Relaxed structures from a DFT study of Cu on Hf's site in HfZrO4 (Cmmm)

They can include metastable forms and reference structures, such as a clean host or a free molecule. Learned potentials proposed many of the starting structures, and made any amorphous part.

A periodic cell (CuHf23O96Zr24, charge -3), relaxed in r2SCAN:
144
Lattice="-13.71 0 0 -6.855 -6.8707 9.7154 -6.855 6.8707 9.7154" pbc="T T T"
O -8.931 -0.001 0
Hf -6.855 0 0
O -4.779 0 0
Zr -10.358 0.001 1.576
Zr -3.353 0.001 1.577
Hf -13.71 -0.001 3.168
O -8.934 0 3.234
Hf -6.855 0 3.241
O -4.776 0 3.234
O -15.799 0.002 3.26
O -11.622 0.002 3.26
O -6.855 -1.321 4.847
Zr -10.266 0.001 4.831
Zr -3.445 0.001 4.831
O -6.855 1.321 4.846
Zr -13.71 -3.428 4.85
O -17.125 -2.113 4.85
O -10.296 -2.113 4.85
O -13.71 -1.336 4.889
O -13.71 1.337 4.89
O -17.124 2.114 4.851
O -10.296 2.114 4.851
Zr -13.71 3.429 4.851
Hf -17.143 -3.429 6.476
O -15.059 -3.441 6.484
O -12.361 -3.441 6.484
Hf -10.277 -3.43 6.476
O -8.214 -3.375 6.455
O -5.496 -3.376 6.455
O -15.796 0 6.476
Hf -13.71 0.001 6.452
O -11.625 0.001 6.476
O -8.939 0 6.477
Hf -6.855 0.001 6.492
O -4.771 0.001 6.477
Hf -17.144 3.43 6.476
O -15.059 3.443 6.484
O -12.361 3.442 6.484
Hf -10.276 3.43 6.476
O -8.215 3.373 6.453
O -5.495 3.373 6.454
O -6.856 -5.445 7.924
O -6.855 5.442 7.914
O -13.71 -5.543 8.101
O -17.147 -4.746 8.09
O -10.273 -4.746 8.09
Zr -6.855 -3.477 8.1
Zr -13.71 -3.436 8.093
O -17.126 -2.108 8.101
O -10.294 -2.109 8.101
O -13.71 -1.325 8.102
O -6.855 -1.308 8.091
Zr -17.136 0 8.087
Zr -10.285 0 8.087
O -13.71 1.326 8.103
O -6.855 1.309 8.091
O -17.126 2.109 8.101
O -10.294 2.11 8.101
Zr -13.71 3.437 8.093
Zr -6.855 3.483 8.101
O -17.15 4.748 8.09
O -10.271 4.748 8.09
O -13.71 5.544 8.101
O -18.459 -6.86 9.715
O -8.961 -6.861 9.715
Cu -6.856 -6.79 9.715
O -19.211 -3.412 9.716
Hf -17.147 -3.443 9.716
O -15.058 -3.438 9.715
O -12.362 -3.438 9.716
Hf -10.273 -3.443 9.716
O -8.21 -3.411 9.715
O -18.474 0.001 9.716
O -15.791 0 9.716
Hf -13.71 0 9.716
O -11.63 0 9.716
O -8.946 0 9.715
Hf -6.855 0.003 9.716
O -19.211 3.413 9.716
Hf -17.148 3.443 9.715
O -15.058 3.44 9.715
O -12.362 3.439 9.716
Hf -10.272 3.443 9.715
O -8.209 3.413 9.715
O -13.71 -5.543 11.33
O -17.147 -4.746 11.341
O -10.273 -4.746 11.341
Zr -20.565 -3.476 11.331
Zr -13.71 -3.436 11.338
O -17.126 -2.108 11.33
O -10.294 -2.108 11.33
O -20.565 -1.308 11.34
O -13.71 -1.325 11.329
Zr -17.135 0 11.344
Zr -10.284 0 11.344
O -20.565 1.309 11.341
O -13.71 1.325 11.329
O -17.125 2.11 11.33
O -10.294 2.11 11.33
Zr -13.71 3.436 11.338
Zr -20.565 3.483 11.33
O -17.15 4.748 11.341
O -10.271 4.748 11.34
O -13.71 5.543 11.33
O -20.565 -5.444 11.508
O -20.564 5.443 11.516
O -15.059 -3.441 12.947
O -12.361 -3.441 12.947
Hf -20.565 0.002 12.938
O -15.059 3.442 12.947
O -12.361 3.442 12.947
O -21.924 -3.374 12.977
O -19.206 -3.374 12.977
Hf -17.143 -3.429 12.955
Hf -10.277 -3.429 12.955
O -22.649 0 12.954
O -18.481 0.001 12.954
O -15.795 0 12.955
Hf -13.71 0 12.979
O -11.625 0.001 12.955
O -21.925 3.374 12.977
O -19.205 3.373 12.978
Hf -17.144 3.43 12.955
Hf -10.276 3.43 12.955
O -13.71 -1.336 14.542
O -13.71 1.337 14.541
Zr -13.71 -3.428 14.581
O -17.124 -2.113 14.581
O -10.296 -2.113 14.581
O -20.565 -1.32 14.584
Zr -23.975 0.001 14.6
Zr -17.154 0.001 14.6
O -20.565 1.321 14.585
O -17.124 2.114 14.58
O -10.296 2.114 14.58
Zr -13.71 3.428 14.58
O -22.644 0.001 16.197
Hf -20.565 0 16.19
O -18.486 0.001 16.197
O -15.798 0.002 16.172
O -11.622 0.003 16.172
Hf -13.71 0 16.264
Zr -24.067 0.001 17.855
Zr -17.063 0.001 17.855

A periodic cell (CuHf23O96Zr24, charge -1, atomic moments summing to 1.9 μB), relaxed in r2SCAN with forces of up to 0.10 eV/Å left:
144
Lattice="-13.71 0 0 -6.855 -6.8707 9.7154 -6.855 6.8707 9.7154" pbc="T T T"
O -11.673 0 0.001
O -8.954 0 0
Hf -6.855 0 0
O -4.756 0 0
O -2.037 0 0
Cu 0 0 0.001
Zr -10.338 0 1.598
Zr -3.371 0 1.598
O -15.791 -0.001 3.248
Hf -13.71 0 3.168
O -11.629 -0.001 3.247
O -8.939 0 3.225
Hf -6.855 0 3.239
O -4.771 0 3.225
O -13.71 -1.324 4.84
Zr -10.268 0 4.846
Zr -3.442 0 4.846
O -13.71 1.324 4.84
Zr -13.71 -3.429 4.853
O -10.277 -2.113 4.856
O -3.433 -2.113 4.856
O -6.855 -1.324 4.858
O -6.855 1.324 4.859
O -10.278 2.113 4.856
O -3.432 2.113 4.856
Zr -13.71 3.429 4.853
Hf -17.137 -3.434 6.477
O -15.056 -3.434 6.477
O -12.364 -3.434 6.477
Hf -10.283 -3.434 6.477
O -8.204 -3.438 6.476
O -5.506 -3.438 6.476
O -15.793 0 6.467
Hf -13.71 0 6.45
O -11.627 0 6.467
O -8.937 0 6.479
Hf -6.855 0 6.49
O -4.773 0 6.479
Hf -17.137 3.434 6.477
O -15.056 3.434 6.477
O -12.364 3.434 6.477
Hf -10.283 3.434 6.477
O -8.204 3.437 6.476
O -5.506 3.437 6.476
O -13.71 -5.546 8.099
O -6.854 -5.546 8.12
O -17.139 -4.752 8.095
O -10.281 -4.751 8.095
Zr -6.855 -3.472 8.108
Zr -13.71 -3.432 8.094
O -17.13 -2.111 8.094
O -10.29 -2.111 8.094
O -13.71 -1.32 8.09
O -6.855 -1.322 8.096
Zr -17.132 0 8.091
Zr -10.288 0 8.091
O -13.71 1.321 8.09
O -6.855 1.322 8.096
O -17.13 2.111 8.094
O -10.29 2.111 8.094
Zr -13.71 3.432 8.094
Zr -6.855 3.47 8.107
O -17.14 4.752 8.095
O -10.281 4.752 8.095
O -13.71 5.546 8.099
O -6.854 5.543 8.117
O -19.214 -3.414 9.716
Hf -17.14 -3.435 9.716
O -15.055 -3.432 9.716
O -12.365 -3.432 9.716
Hf -10.28 -3.435 9.716
O -8.206 -3.414 9.716
O -18.476 0 9.716
O -15.789 0 9.716
Hf -13.71 0 9.716
O -11.631 0 9.716
O -8.944 0 9.716
Hf -6.855 0 9.716
O -19.214 3.413 9.716
Hf -17.14 3.435 9.716
O -15.055 3.432 9.715
O -12.365 3.432 9.716
Hf -10.28 3.435 9.716
O -8.206 3.414 9.715
O -20.566 -5.544 11.314
O -13.71 -5.546 11.332
O -17.139 -4.752 11.336
O -10.28 -4.752 11.336
Zr -20.565 -3.471 11.324
Zr -13.71 -3.432 11.337
O -17.13 -2.111 11.337
O -10.29 -2.111 11.337
O -20.565 -1.322 11.335
O -13.71 -1.321 11.341
Zr -17.132 0 11.34
Zr -10.288 0 11.34
O -20.565 1.322 11.335
O -13.71 1.32 11.342
O -17.13 2.111 11.337
O -10.29 2.111 11.337
Zr -13.71 3.432 11.337
Zr -20.565 3.472 11.324
O -17.139 4.751 11.336
O -10.281 4.752 11.336
O -20.566 5.545 11.311
O -13.71 5.546 11.332
Hf -20.565 0 12.941
O -21.914 -3.437 12.955
O -19.216 -3.437 12.956
Hf -17.137 -3.434 12.954
O -15.056 -3.434 12.954
O -12.364 -3.434 12.955
Hf -10.283 -3.434 12.954
O -22.647 0 12.953
O -18.483 0 12.952
O -15.793 0 12.965
Hf -13.71 0 12.981
O -11.627 0 12.964
O -21.914 3.438 12.955
O -19.216 3.438 12.955
Hf -17.137 3.434 12.954
O -15.056 3.434 12.955
O -12.364 3.434 12.955
Hf -10.283 3.434 12.954
Zr -13.71 -3.429 14.578
O -23.988 -2.113 14.576
O -17.142 -2.113 14.576
O -20.565 -1.324 14.573
O -13.71 -1.324 14.591
Zr -23.978 0 14.585
Zr -17.152 0 14.585
O -20.565 1.324 14.573
O -13.71 1.324 14.591
O -23.987 2.113 14.575
O -17.143 2.113 14.575
Zr -13.71 3.429 14.578
O -22.649 0 16.206
Hf -20.565 0 16.192
O -18.481 0 16.206
O -15.791 0.001 16.184
O -11.629 0.001 16.184
Hf -13.71 0 16.264
Zr -24.049 0 17.833
Zr -17.082 0 17.833

A periodic cell (CuHf23O96Zr24, charge +1), relaxed in r2SCAN with forces of up to 0.16 eV/Å left:
144
Lattice="-13.71 0 0 -6.855 -6.8707 9.7154 -6.855 6.8707 9.7154" pbc="T T T"
Cu -13.708 0.001 0
O -11.723 -0.001 0.005
Hf -6.855 0 0
O -4.734 0 0.002
Zr -10.32 0 1.624
Zr -3.381 0 1.622
O -15.78 0.001 3.244
Hf -13.708 0 3.2
O -11.639 0 3.241
O -8.944 0 3.22
Hf -6.853 0 3.229
O -4.764 0 3.218
Zr -13.71 -3.427 4.85
O -13.709 -1.317 4.822
O -13.709 1.317 4.823
Zr -13.71 3.427 4.849
O -10.272 -2.113 4.861
O -3.439 -2.113 4.861
O -6.852 -1.325 4.857
Zr -10.273 0 4.856
Zr -3.439 0 4.857
O -6.853 1.326 4.857
O -10.271 2.113 4.861
O -3.439 2.113 4.861
O -8.197 -3.473 6.496
O -5.512 -3.476 6.496
Hf -17.132 -3.439 6.479
O -15.053 -3.431 6.47
O -12.367 -3.431 6.469
Hf -10.287 -3.439 6.478
O -15.792 0 6.467
Hf -13.71 0 6.459
O -11.627 0 6.468
O -8.934 0 6.477
Hf -6.855 0 6.471
O -4.776 0 6.478
Hf -17.131 3.44 6.479
O -15.052 3.431 6.469
O -12.367 3.431 6.469
Hf -10.288 3.439 6.479
O -8.197 3.473 6.496
O -5.511 3.476 6.496
O -13.709 -5.548 8.102
O -17.137 -4.759 8.099
O -10.285 -4.758 8.098
Zr -13.709 -3.43 8.094
Zr -6.857 -3.437 8.118
O -17.133 -2.113 8.093
O -10.286 -2.113 8.093
O -13.709 -1.318 8.086
O -6.854 -1.331 8.094
Zr -17.132 0 8.096
Zr -10.287 0 8.097
O -13.71 1.318 8.086
O -6.854 1.331 8.094
O -17.133 2.114 8.093
O -10.286 2.113 8.093
Zr -13.709 3.43 8.094
Zr -6.857 3.438 8.12
O -17.136 4.76 8.098
O -10.285 4.759 8.098
O -13.708 5.548 8.102
O -6.846 -5.6 8.205
O -6.847 5.599 8.202
O -15.831 -6.87 9.713
O -19.216 -3.41 9.716
Hf -17.129 -3.434 9.716
O -15.053 -3.429 9.715
O -12.366 -3.43 9.716
Hf -10.289 -3.435 9.715
O -8.203 -3.412 9.714
O -18.484 0 9.715
O -15.789 0 9.715
Hf -13.709 0 9.715
O -11.629 0 9.716
O -8.935 0 9.716
Hf -6.854 0 9.715
O -19.215 3.412 9.716
Hf -17.129 3.435 9.716
O -15.053 3.43 9.715
O -12.366 3.429 9.716
Hf -10.29 3.435 9.715
O -8.204 3.412 9.715
O -20.569 -5.6 11.226
O -20.571 5.599 11.229
O -13.711 -5.548 11.328
O -17.134 -4.759 11.332
O -10.284 -4.759 11.332
Zr -20.562 -3.437 11.311
Zr -13.71 -3.43 11.336
O -17.133 -2.113 11.338
O -10.286 -2.114 11.338
O -20.564 -1.331 11.336
O -13.709 -1.318 11.345
Zr -17.132 0 11.334
Zr -10.287 0 11.335
O -20.565 1.33 11.337
O -13.71 1.318 11.345
O -17.133 2.113 11.338
O -10.286 2.114 11.338
Zr -20.562 3.438 11.313
Zr -13.71 3.43 11.337
O -17.135 4.759 11.333
O -10.282 4.759 11.333
O -13.711 5.548 11.328
O -21.908 -3.477 12.934
O -19.221 -3.473 12.934
O -21.907 3.476 12.935
O -19.222 3.471 12.935
Hf -17.131 -3.439 12.952
O -15.052 -3.43 12.962
O -12.367 -3.431 12.961
Hf -10.288 -3.44 12.952
O -22.643 0 12.953
Hf -20.564 0 12.96
O -18.485 0.001 12.954
O -15.791 0 12.963
Hf -13.709 0.001 12.972
O -11.627 0 12.963
Hf -17.132 3.439 12.953
O -15.052 3.431 12.962
O -12.367 3.431 12.961
Hf -10.287 3.44 12.952
Zr -13.709 -3.427 14.581
O -23.98 -2.113 14.569
O -17.148 -2.113 14.57
O -20.566 -1.326 14.573
O -13.709 -1.317 14.608
Zr -23.98 0.001 14.574
Zr -17.146 0.001 14.575
O -20.567 1.325 14.574
O -13.709 1.317 14.608
O -23.98 2.113 14.57
O -17.147 2.113 14.57
Zr -13.709 3.427 14.582
O -22.655 0 16.214
Hf -20.566 0 16.201
O -18.476 0 16.21
O -15.78 0 16.19
Hf -13.71 0 16.231
O -11.639 0 16.186
Zr -24.038 0.001 17.808
Zr -17.099 0 17.808
O -15.698 0.001 19.426

A periodic cell (CuHf23O96Zr24, charge +3), relaxed in r2SCAN with forces of up to 0.26 eV/Å left:
144
Lattice="-13.71 0 0 -6.855 -6.8707 9.7154 -6.855 6.8707 9.7154" pbc="T T T"
O -9.007 -0.002 0.017
Hf -6.829 0 0.014
O -4.748 -0.001 0
Zr -3.398 -0.014 1.63
Zr -10.151 -0.001 1.761
O -4.729 -0.007 3.242
O -15.729 0.064 3.224
Hf -13.669 -0.172 3.324
O -11.608 -0.014 3.273
O -8.901 0.002 3.295
Hf -6.784 0.002 3.255
O -13.683 1.272 4.841
Zr -13.707 3.387 4.85
Zr -6.856 -3.442 4.865
O -17.122 -2.108 4.867
O -10.277 -2.105 4.871
O -13.696 -1.359 4.9
O -6.825 -1.327 4.863
Zr -17.097 0.011 4.876
Zr -10.29 0.005 4.932
O -6.823 1.323 4.871
O -17.136 2.12 4.882
O -10.27 2.111 4.868
Zr -6.843 3.442 4.871
O -15.053 -3.458 6.487
O -5.508 -3.463 6.503
Hf -17.134 -3.428 6.48
O -12.358 -3.449 6.491
Hf -10.277 -3.433 6.487
O -8.195 -3.433 6.487
O -15.769 0.004 6.488
Hf -13.701 0.013 6.53
O -11.621 -0.005 6.512
O -8.916 0 6.498
Hf -6.831 -0.018 6.472
O -4.747 -0.002 6.475
O -15.051 3.434 6.471
O -12.367 3.419 6.472
Hf -10.28 3.437 6.487
Hf -17.135 3.455 6.48
O -8.193 3.469 6.491
O -5.507 3.499 6.506
O -13.732 -5.578 8.09
O -6.882 -5.563 8.107
O -17.142 -4.784 8.115
O -10.267 -4.766 8.097
Zr -13.703 -3.445 8.107
Zr -6.866 -3.447 8.116
O -17.119 -2.114 8.098
O -10.26 -2.118 8.113
O -13.703 -1.332 8.111
O -6.849 -1.315 8.117
Zr -17.124 0.008 8.105
Zr -10.261 -0.003 8.124
O -13.705 1.318 8.118
O -6.832 1.344 8.079
O -17.131 2.132 8.095
O -10.279 2.11 8.1
Zr -13.708 3.424 8.102
Zr -6.866 3.444 8.119
O -17.154 4.809 8.127
O -10.286 4.758 8.103
O -13.728 5.543 8.109
O -6.803 5.602 8.202
Cu -7.044 6.799 9.648
O -12.355 -3.454 9.723
Hf -10.28 -3.451 9.722
O -19.203 -3.388 9.717
Hf -17.12 -3.423 9.72
O -15.046 -3.441 9.727
O -18.472 0.016 9.717
O -15.781 0.001 9.722
Hf -13.701 -0.013 9.743
O -11.616 -0.006 9.726
O -8.907 0.012 9.722
Hf -20.541 0.073 9.692
O -19.22 3.427 9.727
Hf -17.137 3.437 9.722
O -15.057 3.442 9.72
O -12.366 3.438 9.721
Hf -10.29 3.431 9.719
O -8.205 3.417 9.713
O -8.894 6.856 9.708
O -8.18 -3.478 9.759
O -19.06 -6.28 10.306
O -20.12 -5.71 11.031
O -13.714 -5.559 11.343
O -17.109 -4.773 11.338
O -10.284 -4.776 11.335
Zr -13.695 -3.436 11.347
Zr -20.525 -3.25 11.314
O -17.138 -2.112 11.345
O -10.254 -2.121 11.341
O -20.544 -1.276 11.332
Zr -17.13 0.01 11.334
Zr -10.255 -0.003 11.317
O -20.556 1.337 11.349
O -13.708 1.32 11.348
O -17.131 2.128 11.345
O -10.275 2.11 11.343
Zr -13.711 3.428 11.341
Zr -20.57 3.454 11.33
O -17.174 4.795 11.323
O -10.276 4.755 11.347
O -20.667 5.548 11.325
O -13.717 5.555 11.345
O -13.701 -1.33 11.352
O -21.877 -3.522 12.902
O -19.213 -3.504 12.919
O -11.625 -0.001 12.926
Hf -10.269 -3.454 12.95
Hf -17.12 -3.431 12.969
O -15.045 -3.436 12.967
O -12.348 -3.447 12.962
O -22.632 0.003 12.958
Hf -20.547 0.038 12.979
O -18.47 0.007 12.959
O -15.777 -0.001 12.953
Hf -13.71 -0.004 12.968
O -21.907 3.439 12.976
Hf -17.141 3.44 12.969
O -15.059 3.446 12.963
O -12.364 3.435 12.963
Hf -10.285 3.43 12.958
O -19.225 3.473 12.962
O -20.532 -1.351 14.549
Zr -10.325 -0.004 14.505
O -23.969 -2.11 14.56
O -17.146 -2.113 14.571
O -13.675 -1.318 14.59
Zr -17.098 0 14.561
O -20.528 1.303 14.597
O -13.683 1.316 14.598
O -23.993 2.106 14.581
O -17.135 2.115 14.572
Zr -20.558 3.38 14.596
O -22.583 -0.012 16.113
Hf -20.471 -0.053 16.194
O -18.443 -0.01 16.195
O -15.755 -0.023 16.19
Hf -13.671 0.011 16.22
O -11.575 -0.001 16.222
Zr -23.771 0.017 17.654
Zr -17.095 -0.002 17.796

A periodic cell (CuHf23O96Zr24, charge -2, atomic moments summing to 1 μB), relaxed in r2SCAN with forces of up to 0.11 eV/Å left:
144
Lattice="-13.71 0 0 -6.855 -6.8707 9.7154 -6.855 6.8707 9.7154" pbc="T T T"
Cu -13.705 -0.001 0.002
O -11.639 0 0.001
O -8.947 0 0
Hf -6.854 0 0
O -4.761 0 0
O -2.069 0 0
Zr -10.348 0.002 1.59
Zr -3.358 0.002 1.589
Hf -13.709 0.01 3.167
O -8.939 -0.004 3.226
Hf -6.854 -0.007 3.239
O -4.77 -0.004 3.225
O -15.794 -0.024 3.252
O -11.625 -0.023 3.251
Zr -13.71 -3.416 4.848
Zr -10.266 -0.001 4.838
Zr -3.444 -0.001 4.838
O -17.12 2.111 4.847
O -10.299 2.111 4.847
O -10.275 -2.117 4.86
O -3.434 -2.117 4.86
O -13.709 -1.324 4.868
O -6.854 -1.338 4.853
O -13.71 1.338 4.863
O -6.855 1.303 4.851
Zr -6.855 3.428 4.866
Hf -13.71 0.008 6.447
Hf -17.139 -3.44 6.479
O -15.056 -3.433 6.478
O -12.363 -3.433 6.478
Hf -10.281 -3.44 6.48
O -8.203 -3.449 6.482
O -5.506 -3.449 6.482
O -15.796 0.001 6.473
O -11.624 0.002 6.473
O -8.94 -0.009 6.478
Hf -6.855 -0.023 6.496
O -4.77 -0.008 6.478
Hf -17.14 3.426 6.475
O -15.055 3.441 6.481
O -12.365 3.441 6.481
Hf -10.279 3.426 6.476
O -8.216 3.363 6.454
O -5.494 3.362 6.454
O -6.854 5.424 7.904
O -6.853 -5.568 8.121
O -13.71 -5.54 8.105
O -17.139 -4.753 8.099
O -10.28 -4.753 8.099
Zr -6.854 -3.516 8.12
Zr -13.709 -3.43 8.095
O -17.131 -2.113 8.097
O -10.289 -2.113 8.097
O -13.709 -1.318 8.094
O -6.854 -1.345 8.101
Zr -17.135 -0.003 8.094
Zr -10.284 -0.003 8.094
O -13.71 1.323 8.096
O -6.855 1.295 8.088
O -17.125 2.107 8.099
O -10.294 2.107 8.099
Zr -13.71 3.437 8.096
Zr -6.854 3.452 8.088
O -17.149 4.75 8.089
O -10.271 4.75 8.089
O -13.709 5.548 8.1
O -19.212 -3.419 9.722
Hf -17.142 -3.439 9.718
O -15.057 -3.433 9.715
O -12.363 -3.433 9.715
Hf -10.277 -3.439 9.718
O -8.207 -3.419 9.721
O -18.477 0 9.716
O -15.788 0 9.716
Hf -13.71 0 9.715
O -11.632 0 9.715
O -8.943 0 9.715
Hf -6.855 0 9.715
O -19.212 3.419 9.709
Hf -17.142 3.439 9.713
O -15.057 3.433 9.716
O -12.363 3.433 9.716
Hf -10.277 3.439 9.713
O -8.207 3.419 9.709
O -13.71 -5.548 11.331
O -17.149 -4.75 11.342
O -10.27 -4.75 11.342
Zr -20.565 -3.452 11.343
Zr -13.71 -3.436 11.335
O -17.125 -2.107 11.332
O -10.294 -2.107 11.332
O -20.565 -1.295 11.343
O -13.71 -1.323 11.335
Zr -17.135 0.003 11.337
Zr -10.284 0.003 11.337
O -20.565 1.346 11.33
O -13.71 1.318 11.337
O -17.131 2.113 11.334
O -10.288 2.113 11.334
Zr -13.71 3.43 11.336
Zr -20.565 3.515 11.311
O -17.139 4.753 11.332
O -10.28 4.753 11.331
O -13.71 5.54 11.326
O -20.563 5.569 11.309
O -20.565 -5.424 11.527
O -15.055 -3.441 12.949
O -12.365 -3.441 12.949
Hf -20.565 0.023 12.935
O -21.913 3.45 12.948
O -19.217 3.449 12.949
O -21.925 -3.362 12.976
O -19.204 -3.362 12.976
Hf -17.14 -3.426 12.955
Hf -10.28 -3.426 12.955
O -22.65 0.009 12.953
O -18.48 0.009 12.953
O -15.795 -0.001 12.958
Hf -13.71 -0.008 12.984
O -11.624 -0.001 12.958
Hf -17.139 3.44 12.951
O -15.056 3.433 12.953
O -12.363 3.433 12.953
Hf -10.281 3.44 12.951
Zr -20.565 -3.428 14.565
O -17.12 -2.111 14.584
O -10.299 -2.111 14.584
O -20.565 -1.303 14.58
O -13.71 -1.338 14.568
Zr -23.976 0.001 14.593
Zr -17.153 0.001 14.593
O -20.565 1.338 14.578
O -13.71 1.324 14.563
O -23.985 2.117 14.57
O -17.144 2.117 14.571
Zr -13.71 3.416 14.583
O -22.649 0.004 16.206
Hf -20.564 0.007 16.192
O -18.48 0.005 16.205
O -15.793 0.024 16.179
O -11.625 0.024 16.179
Hf -13.71 -0.01 16.265
Zr -24.06 -0.002 17.841
Zr -17.069 -0.002 17.841

A periodic cell (CuHf23O96Zr24, atomic moments summing to 1 μB), relaxed in r2SCAN with forces of up to 0.10 eV/Å left:
144
Lattice="-13.71 0 0 -6.855 -6.8707 9.7154 -6.855 6.8707 9.7154" pbc="T T T"
O -11.671 0.002 0.005
Hf -6.855 0 0
O -4.754 0.001 0.002
Cu 0 0 0
Zr -10.333 0 1.601
Zr -3.366 0 1.598
O -15.787 -0.001 3.246
Hf -13.709 0 3.167
O -11.632 0.002 3.242
O -8.94 -0.001 3.231
Hf -6.853 0 3.238
O -4.768 0.001 3.227
O -13.708 -1.326 4.843
Zr -10.269 0 4.848
Zr -3.445 0 4.849
O -13.709 1.326 4.844
Zr -13.711 -3.427 4.852
O -10.279 -2.113 4.856
O -3.437 -2.112 4.857
O -6.852 -1.324 4.858
O -6.854 1.325 4.859
O -10.276 2.113 4.856
O -3.435 2.112 4.857
Zr -13.71 3.426 4.852
Hf -13.711 0 6.448
Hf -17.138 -3.435 6.478
O -15.057 -3.432 6.476
O -12.364 -3.433 6.475
Hf -10.283 -3.434 6.477
O -8.203 -3.441 6.481
O -5.507 -3.448 6.482
O -15.791 -0.001 6.47
O -11.629 0.001 6.471
O -8.938 -0.001 6.478
Hf -6.856 0 6.487
O -4.773 0.001 6.48
Hf -17.137 3.436 6.478
O -15.057 3.434 6.476
O -12.364 3.43 6.475
Hf -10.284 3.434 6.477
O -8.203 3.443 6.481
O -5.507 3.447 6.482
O -6.854 -5.551 8.127
O -13.709 -5.547 8.1
O -17.136 -4.756 8.097
O -10.284 -4.755 8.097
Zr -6.858 -3.468 8.108
Zr -13.71 -3.429 8.095
O -17.132 -2.111 8.093
O -10.291 -2.111 8.094
O -13.708 -1.322 8.091
O -6.854 -1.324 8.095
Zr -17.133 0 8.092
Zr -10.287 0 8.093
O -13.711 1.322 8.091
O -6.856 1.324 8.096
O -17.13 2.111 8.093
O -10.288 2.111 8.094
Zr -13.71 3.429 8.095
Zr -6.858 3.468 8.108
O -17.138 4.756 8.098
O -10.286 4.755 8.097
O -13.707 5.546 8.1
O -6.849 5.551 8.127
O -19.213 -3.418 9.716
Hf -17.138 -3.433 9.716
O -15.056 -3.428 9.715
O -12.364 -3.43 9.716
Hf -10.282 -3.433 9.715
O -8.207 -3.415 9.715
O -18.478 0.001 9.716
O -15.789 -0.001 9.715
Hf -13.71 0 9.716
O -11.631 0.001 9.716
O -8.942 -0.001 9.716
Hf -6.855 0 9.716
O -19.213 3.415 9.716
Hf -17.138 3.433 9.716
O -15.056 3.43 9.715
O -12.364 3.428 9.716
Hf -10.282 3.434 9.715
O -8.207 3.418 9.715
O -15.811 6.87 9.713
O -20.57 -5.551 11.304
O -13.713 -5.546 11.331
O -17.134 -4.755 11.334
O -10.282 -4.756 11.333
Zr -20.562 -3.468 11.323
Zr -13.71 -3.429 11.336
O -17.132 -2.111 11.337
O -10.29 -2.111 11.338
O -20.564 -1.324 11.335
O -13.709 -1.322 11.34
Zr -17.133 0 11.339
Zr -10.287 0 11.339
O -20.566 1.324 11.336
O -13.711 1.322 11.34
O -17.129 2.111 11.337
O -10.288 2.111 11.338
Zr -13.71 3.429 11.336
Zr -20.562 3.468 11.323
O -17.137 4.755 11.334
O -10.283 4.756 11.334
O -13.71 5.547 11.331
O -20.566 5.551 11.304
O -21.913 -3.447 12.949
O -19.217 -3.443 12.95
Hf -20.564 0 12.944
O -21.913 3.448 12.949
O -19.217 3.441 12.95
Hf -17.137 -3.434 12.954
O -15.056 -3.43 12.956
O -12.363 -3.434 12.955
Hf -10.283 -3.436 12.953
O -22.647 -0.001 12.951
O -18.482 0.001 12.953
O -15.791 -0.001 12.96
Hf -13.709 0 12.983
O -11.629 0.001 12.961
Hf -17.137 3.434 12.954
O -15.056 3.433 12.956
O -12.363 3.432 12.955
Hf -10.282 3.436 12.953
Zr -13.71 -3.426 14.579
O -23.985 -2.112 14.574
O -17.144 -2.113 14.575
O -20.566 -1.324 14.572
O -13.711 -1.326 14.587
Zr -23.975 0 14.582
Zr -17.151 0 14.583
O -20.568 1.324 14.573
O -13.712 1.326 14.588
O -23.983 2.112 14.574
O -17.142 2.113 14.575
Zr -13.709 3.427 14.579
O -22.652 -0.001 16.204
Hf -20.567 0 16.193
O -18.48 0.001 16.2
O -15.788 -0.001 16.189
O -11.633 0.001 16.185
Hf -13.712 0.001 16.264
Zr -24.054 0 17.833
Zr -17.087 0 17.83
O -15.749 -0.002 19.426
